First-principles data

According to HISS, Ge5Si2C in P3m1 (uniaxial strain ∥ [11-20]: +1.5%, transverse dimensions constant) has a calculated band-gap energy of 0.00 eV. At the rVV10 level, HfZrPtTe6 in Cm shows an E_f of -0.59 eV/atom. According to MACE-MPA-0 (machine-learned potential), Sc2SnSe in R-3m has a G_VRH of 33.55 GPa, a Young's modulus (Voigt–Reuss–Hill average) of 86.68 GPa, an elastic stiffness coefficient c11 of 99.90 GPa, an elastic stiffness coefficient c12 of 39.58 GPa, an elastic stiffness coefficient c13 of 60.13 GPa and an elastic stiffness coefficient c33 of 114.3 GPa. According to DFT (PBEsol), LiLaNI in R3m has an isotropically averaged refractive index n(λ → ∞) of 2.469 and a birefringence (ne − no) of -0.305. At the DFT-LDA level, BaAgSiGe2 in I4mm shows an E_f of -0.38 eV/atom. According to PET-OMat-S (machine-learned potential), half-Heusler HfPtGe (external pressure of 15 GPa) has an average volume per atom of 18.0 A^3/atom. At the DFT (PBEsol) level, Ti3Nb3C4N2 in P4mm (remark: without LO-TO splitting) shows a highest phonon wavenumber at q = 0 (without LO–TO splitting) of 681 1/cm. At the rVV10 level, Hf2WSSe5 in P3m1 shows an E_f of -0.95 eV/atom. According to BEEF-vdW, Ti3CN2 in Immm has an average volume per atom of 9.8 A^3/atom. At the B3PW91 level, Ge5Si in I-4m2 ((001)-plane biaxial strain: -0.8%) (remark: doubtful: the k-mesh, or the interpolation on it, may be too coarse) shows a calculated band-gap energy of 1.39 eV. According to DFT (PBEsol), Ca2AlGaTa2O10 in C2 (remark: without LO-TO splitting) has a highest phonon wavenumber at q = 0 (without LO–TO splitting) of 910 1/cm. At the MACE-MPA-0 (machine-learned potential) level, B3N2P in Imm2 shows a wavenumber of the lowest-lying optical phonon at the Brillouin zone centre (negative if imaginary) of 273.4 1/cm. At the DFT (PBEsol) level, PdF4 in Fdd2 ((001)-plane biaxial strain: +1.6%) shows a calculated band-gap energy of 0.79 eV. At the WC level, NaAlPH in P63mc shows an average volume per atom of 17.2 A^3/atom. According to DFT (r2SCAN), YNbO4 in I41/amd (+1.5% shear strain between [100] and [001]) has an average nearest-neighbor distance ⟨dNN⟩ of 1.914 Å, a minimum first-shell coordination distance d_min of O of 1.837 Å and a first-shell O bond distance (max.) of 1.848 Å. According to rVV10, NiAs-type TiSe (ε_biax = +2% in the (11-20) plane, all other strains zero) (remark: doubtful) has a ⟨vF⟩ of 2.183 10⁵ m/s. According to DFT (r2SCAN), Hf2PtH2 in I4/mmm has a DOS within ~0.2 eV of EF of 0.613 states/eV per atom, a direction-averaged Drude plasma frequency of 5.403 eV, a Drude ħω_p (ab-plane component) of 5.690 eV, a bare c-axis plasma frequency ωp,c of 4.778 eV, a mean ρ0 × λ over crystal directions of 8.200 10⁻¹⁶ Ω m² and a basal-plane ρλ of 7.714 10⁻¹⁶ Ω m². At the optPBE-vdW level, NbVAu2 in P4/mmm shows an elastic stiffness coefficient c13 of 163.7 GPa, an elastic stiffness coefficient c33 of 227.3 GPa, an elastic stiffness coefficient c44 of 99.27 GPa, a Voigt-Reuss-Hill Poisson ratio ν_VRH of 0.359, a longitudinal sound velocity vl (polycrystalline) of 4.241 km s⁻¹ and a polycrystalline transverse sound velocity of 1.987 km s⁻¹. According to DFT (PBEsol), SiSn in P-6m2 has a wavenumber of the lowest-lying optical phonon at the Brillouin zone centre (negative if imaginary) of 43.26 1/cm, a mean phonon thermal conductivity κph at a temperature of 300 K of 48.86 W/mK, a κL (⊥ c, 300 K) of 53.91 W/mK, a κL,c(300 K) of 38.75 W/mK and an isotopically pure lattice thermal conductivity κ_pure at 300 K, averaged over x, y and z of 56.10 W/mK. At the DFT (r2SCAN) level, MgSiO3 post-perovskite in Cmcm (+2% uniaxial strain along [010], other dimensions held) shows a strain-induced change in total energy of 4.009 meV atom⁻¹ and a longitudinal stress in uniaxial tension (+) or compression (−) of 8.484 GPa. According to DFT (PBEsol), V4NbSi4 in I4/m has a DOS within ~0.2 eV of EF of 0.855 states/eV per atom. At the PET-OMat-S (machine-learned potential) level, ZrMoV4 in F-43m shows a bulk modulus K of 153 GPa. As measured, Si0.75Ge0.25 (diamond-type random alloy, Fd-3m) has a highest zone-centre phonon of 502 cm⁻¹ (film, 300 K, Raman scattering). According to DFT (PBEsol), GeSi3 in P3m1 (external pressure of 4 GPa) (remark: without LO-TO splitting) has a highest phonon wavenumber at q = 0 (without LO–TO splitting) of 513 1/cm. As measured, unstrained CuMn2InSe4 (I-42m) has a = 5.811, c = 11.574 Å (powder X-ray diffraction). At the hybrid DFT (HSE06) level, stannite CuMn2InSe4 ((001)-plane biaxial strain: -0.75%) shows a unit cell dimension a of 5.823 Å, a length of lattice vector c of 11.89 Å, a ρ_calc of 4.977 g/cm³, an average nearest-neighbor distance ⟨dNN⟩ of 2.499 Å, a minimum first-shell coordination distance d_min of Mn of 2.552 Å and a first-shell Mn bond distance (max.) of 2.552 Å. At the PET-OMat-S (machine-learned potential) level, RbKSe in P4/nmm shows a G_VRH of 6.34 GPa, a Young's modulus (Voigt–Reuss–Hill average) of 16.51 GPa, an elastic stiffness coefficient c11 of 24.78 GPa, an elastic stiffness coefficient c12 of 3.88 GPa, an elastic stiffness coefficient c13 of 10.72 GPa and an elastic stiffness coefficient c33 of 27.41 GPa. According to PET-OMat-S (machine-learned potential), Hf2V2CN2 in Imm2 has a wavenumber of the lowest-lying optical phonon at the Brillouin zone centre (negative if imaginary) of 134.9 1/cm. At the WC level, Sc2TiInO in P4/mmm (remark: doubtful: it includes the strain energy of another functional's geometry) shows an E_f of -1.44 eV/atom. According to DFT (r2SCAN), Lu3InN in Pm-3m (on the lattice of Sc3InN) has an average nearest-neighbor distance ⟨dNN⟩ of 2.412 Å and an average nearest-neighbor distance at the 2-coordinate Lu site of 2.227 Å. According to DFT-LDA, YScInN3 in P3m1 (remark: doubtful) has an orientationally averaged effective hole mass (harmonic average) of 0.412 m_e. According to MACE-MPA-0 (machine-learned potential), TiPtRhZn in I-4m2 has a bulk modulus K of 195 GPa. At the r²SCAN+D3(BJ) level, AgScGeO4 in I-4 (remark: doubtful: it includes the strain energy of another functional's geometry) shows an E_f of -2.08 eV/atom. At the r²SCAN+D3(BJ) level, Sn2TiSe4S2 in C2/m shows a wavenumber of the lowest-lying optical phonon at the Brillouin zone centre (negative if imaginary) of -115.0 1/cm.